Calculated properties

Task: estimate the DFT-PBEsol result for BaSrHf2O6 (P4/mmm) ((100) in-plane biaxial strain of -1%).
Answer: calculated E_g (direct) 3.801 eV

Task: estimate the SCAN result for cubic perovskite rubidium lead iodide.
Answer: calculated E_g (direct) 1.540 eV

Q: What does DFT-PBEsol give for wurtzite CdS (P63mc) (+2.4% uniaxial strain along [0001], other dimensions held)?
A: The calculated E_g (direct) is 0.991 eV.
When unstrained CdS (wurtzite, P63mc) is measured, the band gap is 2.45 eV.

Task: estimate the hybrid DFT (HSE06) result for BaGeCO (P3m1).
Answer: calculated E_g (direct) 1.917 eV

Task: estimate the DFT (r2SCAN) result for ordered Sn0.1Si0.4Ge0.5 (Imm2) ((001) in-plane biaxial strain of -2%).
Answer: calculated E_g (direct) 0.499 eV

Q: What does PBE+D3(BJ) give for ordered Ge0.5Si0.5S2 (P-4m2)?
A: The calculated E_g (direct) is 1.727 eV.

Q: What does PBE0 give for boron nitride (F-43m)?
A: The calculated E_g (direct) is 11.30 eV.
Measurements on BN (hexagonal (h-BN), P63/mmc) find a smallest direct gap of 6.4 eV (film, 300 K, photocurrent spectroscopy).

Task: estimate the SCAN result for Li4AlGa3O8 (P1) ((001) in-plane biaxial strain of +2.4%).
Answer: calculated E_g (direct) 4.146 eV

Q: What does TASK give for anatase-type zirconia?
A: The calculated E_g (direct) is 5.402 eV.
Measurements on ZrO2 (monoclinic, P21/c) find a smallest direct gap of 5.3 eV (electron energy loss spectroscopy).

Task: estimate the hybrid DFT (HSE06) result for Al2PAs (R3m) (at 1 GPa).
Answer: calculated E_g (direct) 2.988 eV

Task: estimate the PBE0@PBE result for InAlP2 (P-4m2) (+1% uniaxial strain along [001], other dimensions held).
Answer: calculated E_g (direct) 3.130 eV
Experimentally, Al0.5In0.5P (alloy, F-43m) has a smallest direct gap of 2.61 eV (film, 6e+17 carriers per cm³, p-type cladding layer in laser structure, photoreflectance).

Q: What does GW (G0W0 from PBE) give for BaCdF4 (R-3m)?
A: The calculated E_g (direct) is 7.083 eV.

Q: What does DFT (r2SCAN) give for ordered SnS1.25Se0.75 (Cm) (Cm-type order, 46% pairs of dissimilar atoms)?
A: The calculated E_g (direct) is 0.948 eV.
Measurements on SnS1.25Se0.75 (alloy, P-3m1) find an optical gap of 1.71 eV (300 K, piezoreflectance).

Q: What does HSE06@PBE give for BAl2N3 (P3m1)?
A: The calculated E_g (direct) is 5.434 eV.

Task: estimate the HSE06@PBE result for rock-salt PbTe (Fm-3m) (+1% uniaxial strain along [001]).
Answer: calculated E_g (direct) 1.157 eV
Experimentally, unstrained PbTe (rocksalt, Fm-3m) has a smallest direct gap of 0.32 eV (300 K, direct).

Q: What does LAK give for stishovite (silica)?
A: The calculated E_g (direct) is 6.696 eV.
Experiment gives it an optical gap of 8.75 eV (single crystal, 290 K, optical absorption threshold).